First-principles data

Task: estimate the PET-OMat-S (machine-learned potential) result for tetragonal SrMgZnSi2 (space group P42/mmc, No. 131).
Answer: atomic volume 21.0 Å³ per atom

Task: estimate the PET-OMat-S (machine-learned potential) result for monoclinic Sr2MgAl3 (space group Cm, No. 8).
Answer: atomic volume 26.9 Å³ per atom
In the lab, Sr2MgAl3 (P63/mmc) shows a volume of 29.69 Å³/atom (293 K, diffraction).

Task: estimate the HISS result for tetragonal Sr5Ag (space group P4/mmm, No. 123) (+1% biaxial strain parallel to (100)).
Answer: atomic volume 49.3 Å³ per atom

Task: estimate the GGA-PBEsol result for monoclinic Si4Se5O (space group C2/m, No. 12).
Answer: atomic volume 18.9 Å³ per atom

Task: estimate the SevenNet-0 (machine-learned potential) result for orthorhombic CaPdNi (space group Imma, No. 74).
Answer: atomic volume 17.3 Å³ per atom

Q: What does r²SCAN give for orthorhombic HfZr2N (space group Cmc21, No. 36) (-1.5% biaxial strain parallel to (010))?
A: The atomic volume is 17.5 Å³ per atom.

Task: estimate the r²SCAN result for orthorhombic Fe5CoMn6 (space group Immm, No. 71).
Answer: atomic volume 13.4 Å³ per atom

Q: What does GGA-PBEsol give for tetragonal scheelite LuNbO4?
A: The atomic volume is 11.7 Å³ per atom.

Q: What does rVV10 give for C10H6Cl6N2O2 (space group P-1)?
A: The atomic volume is 13.3 Å³ per atom.

Q: What does PET-OMat-S (machine-learned potential) give for C11b Cr2Al (under 4 GPa)?
A: The atomic volume is 12.3 Å³ per atom.

Task: estimate the PET-MAD-S 1.6 (machine-learned potential) result for orthorhombic Pb2Cd2S3Te (space group Amm2, No. 38).
Answer: atomic volume 30.6 Å³ per atom

Task: estimate the GGA-PBE result for ScCr8CoSi2 (space group I41/amd).
Answer: atomic volume 12.9 Å³ per atom

Task: estimate the SCAN result for LiBaH3 (space group Pm-3m).
Answer: atomic volume 12.8 Å³ per atom

Task: estimate the HSE result for trigonal MgGeZnSe3 (space group P3m1, No. 156) (under 1.5 GPa).
Answer: atomic volume 20.2 Å³ per atom

Task: estimate the r²SCAN result for monoclinic CuAu5 (space group C2/m, No. 12).
Answer: atomic volume 16.7 Å³ per atom

Q: What does r²SCAN give for monoclinic CoCuAl4 (space group C2/m, No. 12)?
A: The atomic volume is 13.3 Å³ per atom.

Q: What does LAK give for L10 PtFe (space group P4/mmm) (remark: not the ground state)?
A: The atomic volume is 14.5 Å³ per atom.
Experiment gives it a volume of 13.80 Å³/atom (diffraction).

Task: estimate the PBEsol+D3(BJ) result for orthorhombic In2Al2PAs3 (space group Cmm2, No. 35) (-1.5% biaxial strain parallel to (001)).
Answer: atomic volume 23.7 Å³ per atom

Task: estimate the GGA-PBEsol result for tetragonal ScTiRh2 (space group P4/mmm, No. 123).
Answer: atomic volume 15.4 Å³ per atom

Task: estimate the PET-OMat-S (machine-learned potential) result for orthorhombic HfSeTe (space group I212121, No. 24).
Answer: atomic volume 38.5 Å³ per atom

Task: estimate the r²SCAN result for monoclinic CoRuCu10 (space group Cm, No. 8) (ordered Cm structure) (remark: doubtful).
Answer: atomic volume 11.7 Å³ per atom

Q: What does SevenNet-0 (machine-learned potential) give for orthorhombic Ti4Ru2Fe4Ir2Zn3Ga (space group Fmm2, No. 42) (under 4 GPa)?
A: The atomic volume is 13.3 Å³ per atom.

Task: estimate the rev-vdW-DF2 result for trigonal TaHf2S4Se2 (space group P3m1, No. 156).
Answer: atomic volume 22.5 Å³ per atom

Q: What does SevenNet-0+D3(BJ) (machine-learned potential) give for C7H7NO3S (space group P-1) (remark: doubtful: it relaxed to a cell whose proportions differ from the given one's by over 8%)?
A: The atomic volume is 10.0 Å³ per atom.
Experimentally, it has a volume of 10.10 Å³/atom (120 K, diffraction).